Computed values

Cu<sub>2</sub>PdH<sub>2</sub> [I4/mmm] / PBEsol (remark: without LO-TO splitting) / ω<sub>max</sub>(Γ): 1329 cm^-1
ordered AlP<sub>0.25</sub>As<sub>0.75</sub> [Pmm2] / MACE-MPA-0 (machine-learned potential) (remark: without LO-TO splitting) / ω<sub>max</sub>(Γ): 390 cm^-1
YSc5N6 [P2/m] / PET-OMAD-S (machine-learned potential) (remark: without LO-TO splitting) / ω<sub>max</sub>(Γ): 657 cm^-1
boron nitride (BN) [P-6m2] / rVV10 (remark: without LO-TO splitting) / ω<sub>max</sub>(Γ): 1329 cm^-1 [experimental value: BN (hexagonal, P63/mmc): highest zone-centre phonon 1370 cm⁻¹ (Lorentz oscillator parameters from literature infrared data)]
antifluorite dipotassium selenide, (001) in-plane biaxial strain of +1.5% / PBEsol (remark: without LO-TO splitting) / ω<sub>max</sub>(Γ): 121 cm^-1
V<sub>2</sub>MoRu [Fm-3m], pressurized to 6 GPa / MACE-MPA-0 (machine-learned potential) (remark: without LO-TO splitting) / ω<sub>max</sub>(Γ): 264 cm^-1
Zr2GeSiS2 [P-4m2], -1.6% biaxial strain in the (001) plane / PET-OMat-S (machine-learned potential) (remark: without LO-TO splitting) / ω<sub>max</sub>(Γ): 318 cm^-1
rhombohedral elemental antimony [R-3m], +3.6% (0001) biaxial strain, out-of-plane dimension fixed / PET-OMat-S (machine-learned potential) (remark: without LO-TO splitting) / ω<sub>max</sub>(Γ): 142 cm^-1 [experimental value: unstrained Sb (R-3m): highest zone-centre phonon 150.8 cm⁻¹ (single crystal, 290 K, femtosecond pump-probe reflectivity)]